r2SCAN+rVV10 run on rhombohedral Br6CdSn2 (R-3m, #166) finished: atomic volume = 32 Å³ per atom
DFT (r2SCAN) run on V12CrAl3 (Pmmm) finished: atomic volume = 14 Å³ per atom
DFT (r2SCAN) run on Cs4PaO2(CO3)3 (C2/c) finished: atomic volume = 19 Å³ per atom
DFT (r2SCAN) run on hexagonal GaNiTi (P-62m, #189) finished: atomic volume = 14 Å³ per atom [observed: volume 14.08 Å³/atom (diffraction)]
r2SCAN+rVV10 run on tetragonal ordered Sr0.5Ca0.5Se (P4/mmm, #123) finished: atomic volume = 28 Å³ per atom
DFT (r2SCAN) run on rhombohedral F12K6Ru (R-3, #148) finished: atomic volume = 21 Å³ per atom
DFT (r2SCAN) run on orthorhombic Al4Mn3Ni (Pmmm, #47) finished: atomic volume = 13 Å³ per atom
DFT (r2SCAN) run on Co2Rh3 (C2/m) finished: atomic volume = 13 Å³ per atom
DFT (r2SCAN) run on cubic Au4CaSn (F-43m, #216) finished: atomic volume = 21 Å³ per atom
DFT (r2SCAN) run on tetragonal AgAl3La (I-4m2, #119) finished: atomic volume = 21 Å³ per atom
r2SCAN+rVV10 run on CuAuSn2Se4 (Fmm2) finished: atomic volume = 24 Å³ per atom
DFT (r2SCAN) run on tetragonal Pd12TaZn3 (P4/mmm, #123) finished: atomic volume = 15 Å³ per atom
DFT (r2SCAN) run on PrNi12B6 (Cmc21) finished: atomic volume = 10 Å³ per atom
DFT (r2SCAN) run on SrCuIn3 (I4mm) finished: atomic volume = 25 Å³ per atom
DFT (r2SCAN) run on MgAg3Al3 (R-3) finished: atomic volume = 19 Å³ per atom
DFT (r2SCAN) run on Nb2MoCo (P4/mmm) finished: atomic volume = 16 Å³ per atom
DFT (r2SCAN) run on triclinic Cu4O9P2 (P-1, #2) finished: atomic volume = 11 Å³ per atom [observed: volume 11.21 Å³/atom (diffraction)]
DFT (r2SCAN) run on trigonal Fe8Mo3Sc (P3m1, #156) finished: atomic volume = 13 Å³ per atom
r2SCAN+U run on tetragonal RaCuFeCmO5 (P4mm, #99) finished: atomic volume = 14 Å³ per atom
DFT (r2SCAN) run on Rh3PdB2 (Pm) finished: atomic volume = 12 Å³ per atom
r2SCAN+rVV10 run on triclinic C7H16AgB11N4 (P-1, #2) finished: atomic volume = 10 Å³ per atom
DFT (r2SCAN) run on monoclinic Rb2HPO4·2H2O (P21/c, #14) finished: atomic volume = 12 Å³ per atom [observed: volume 12.24 Å³/atom (100 K, diffraction)]
DFT (r2SCAN) run on orthorhombic In9KNa3 (Cmce, #64) finished: atomic volume = 28 Å³ per atom
r2SCAN+U+rVV10 run on Pm2MnCl8 (C2/m) finished: atomic volume = 25 Å³ per atom